First-principles data

crystal & symmetry & system & theory & remark & calculated band-gap energy [eV] & measured \\
\hline
Ho3NSe3 & C2/c & - & GW (G0W0 from r²SCAN) & 4f levels left out & 2.92 & - \\
MgTe2O5 & Pnma & - & HSEsol & - & 4.06 & - \\
SrZnF4 & I41/a & - & DFT-HSE06 & - & 7.69 & - \\
MgAl2S4 & R3m & - & DFT-r2SCAN & - & 2.47 & MgAl2S4 (Pnma): optical gap = 4.33 eV (at 13 K, by optical absorption, on a single crystal) \\
K3PdP2I & Cmmm & - & DFT-HSE06 & - & 1.57 & - \\
CsK2Fe3F12 & Pmma & - & r²SCAN+U & - & 3.55 & - \\
Tl4Ag2Se3 & C2/m & - & DFT-HSE06 & - & 0.28 & - \\
VFe3 & P4/mmm & - & DFT-r2SCAN & - & 0.00 & - \\
LiLuOF2 & P4/nmm & - & DFT-HSE06 & - & 6.45 & - \\
SrAl2S4 & Fdd2 & - & DFT-HSE06 & - & 4.35 & - \\
AgLaTi2O6 & R32 & - & DFT-HSE06 & - & 2.96 & - \\
CsBaPoF & P4/nmm & start: HSE06 & GW (G0W0 from HSE06) & - & 2.58 & - \\
Cs2CuSb & P3_121 & - & HSEsol & - & 1.50 & - \\
Ba3Ge7S17 & P1 & - & HSEsol & - & 2.61 & - \\
kesterite Ag2FeSnS4 & - & - & DFT-r2SCAN & - & 0.27 & - \\
TiFeCo2Al2 & Imm2 & - & DFT-r2SCAN & - & 0.00 & - \\
β-Ba2TiO4 & - & - & r²SCANh & - & 5.62 & - \\
LiBe(CO3)F & R3 & - & DFT-HSE06 & - & 8.11 & - \\
Os3Al2Ge3 & P-1 & - & DFT-HSE06 & - & 0.65 & - \\
HfF4 & Cmcm & - & DFT-PBE & - & 6.20 & - \\
Rb2PtN2 & Immm & - & DFT-HSE06 & - & 1.81 & - \\
Rb2HgF4 & I4/mmm & - & DD-r²SCANH with spin-orbit coupling & - & 6.34 & - \\
K2PdTe & P6_3/mmc & - & DFT-PBE & - & 0.00 & - \\
Be2AlCl3F4 & Fmmm & - & DFT-HSE06 & - & 7.18 & - \\
RbCaAs & P-6m2 & - & DFT-HSE06 & - & 0.72 & - \\
Li2Cu2F7 & Cc & - & DFT-r2SCAN & - & 0.08 & - \\
Th2ZrPt3Sn3 & Imm2 & - & DFT-HSE06 & - & 1.09 & - \\
Sc3V2Pt3 & P6_3/mcm & - & DFT-r2SCAN & - & 0.00 & - \\
BaAg4PbS4 & P-3m1 & - & an optimally tuned hybrid with spin-orbit coupling & - & 1.18 & - \\
RbLi3TiS4 & P-43m & - & r²SCANh & - & 3.82 & - \\
Tm6O7Se2 & P-3m1 & - & DFT-HSE06 & 4f levels left out & 3.17 & - \\
rock-salt RbH & Fm-3m & - & DFT-HSE06 & - & 3.90 & band gap = 4.91 eV (powder, optical transmission) \\